compound, space group, case, method, volume per atom [A^3/atom], experiment
Ba2CoSe2O6Cl2, "Pnnm, orthorhombic", -1.5% uniaxial strain along [010], MACE-MPA-0 (machine-learned potential), 19, "unstrained Ba2CoSe2O6Cl2 (Pnnm): volume = 17.72 Å³/atom (293 K, diffraction)"